First-principles data

Calculations on CdGeO4Pb (Pmc21, #26) (+1.6% biaxial strain in the (100) plane) with r²SCAN yield an electronic density of states near the Fermi level (within about 0.4 eV) of 0.102 states/eV per atom, an energy difference ΔE with respect to the unstrained lattice of 2.823 meV/atom and an avg. in-plane stress (+ = tension) of 2.021 GPa.
Calculations on N3Ti2Zr (P4/nmm, #129) with rev-vdW-DF2 yield an electronic density of states near the Fermi level (within about 0.4 eV) of 0.407 states/eV per atom.
Calculations on Al2Ti3W (P4/mmm, #123) with WC yield an electronic density of states near the Fermi level (within about 0.4 eV) of 0.748 states/eV per atom.
With r²SCAN, we obtain for HfPt5 (P2/m, #10) an electronic density of states near the Fermi level (within about 0.4 eV) of 0.701 states/eV per atom and a maximum zone-centre vibrational frequency of the computational cell of 179.0 cm⁻¹.
Calculations on Mg3CuO4 (Pm-3m) with r2SCAN+rVV10 yield an electronic density of states near the Fermi level (within about 0.4 eV) of 0.168 states/eV per atom.
With r²SCAN, we obtain for CuO3Se (P21/m, #11) an electronic density of states near the Fermi level (within about 0.4 eV) of 0.222 states/eV per atom, a spin polarization P close to the Fermi level of -54.69 % and a highest spin moment of any atom of 0.608 μ_B. Experiment gives CuO3Se (monoclinic, P21/c) an ordered moment of 0.73 μB (for Cu, 1.5 K, neutron diffraction).
Calculations on AsCo2LaSb (Fmm2, #42) with r²SCAN yield an electronic density of states near the Fermi level (within about 0.4 eV) of 0.479 states/eV per atom, a spin polarization P close to the Fermi level of -8.12 %, a maximum zone-centre vibrational frequency of the computational cell of 261.1 cm⁻¹, a highest spin moment of any atom of 1.052 μ_B and a ΔH_mix relative to LaCo2As2 (I4/mmm) and LaCo2Sb2 (I4/mmm) of 12.51 meV/atom.
Calculations on AsCaGeRu2 (I4mm, #107) with SCAN+rVV10 yield an electronic density of states near the Fermi level (within about 0.4 eV) of 0.434 states/eV per atom.
Calculations on C2Nb3 (P4/mbm, #127) with r2SCAN+SOC yield an electronic density of states near the Fermi level (within about 0.4 eV) of 0.428 states/eV per atom.
Calculations on FeMn4 (I4/m, #87) (at 12 GPa) with r2SCAN+SOC yield an electronic density of states near the Fermi level (within about 0.4 eV) of 0.860 states/eV per atom, a highest spin moment of any atom of 2.193 μ_B and a maximum magnitude of the site-projected orbital moment of 0.030 μ_B.
Calculations on Co2MnPd3Ti3Zr3 (Cmm2, #35) with GGA-PBEsol (remark: doubtful: it relaxed to a cell whose proportions differ from the given one's by over 8%) yield an electronic density of states near the Fermi level (within about 0.4 eV) of 0.892 states/eV per atom, a Hill-averaged shear modulus GH of 46.08 GPa, a modulus of elasticity (Hill average) of 126.7 GPa, a maximum zone-centre vibrational frequency of the computational cell of 288.5 cm⁻¹, a ΔH_mix relative to ZrTiCoPd (P4mm) and ZrTiMnPd (P4mm) of 5.191 meV/atom and a VRH Poisson's ratio of 0.374.
With HSE, we obtain for 9R-BaO3Ru (+5.4% shear strain between [1-100] and [11-20]) an electronic density of states near the Fermi level (within about 0.4 eV) of 0.359 states/eV per atom, an energy difference ΔE with respect to the unstrained lattice of 6.213 meV/atom and a shear stress τ of 2.443 GPa.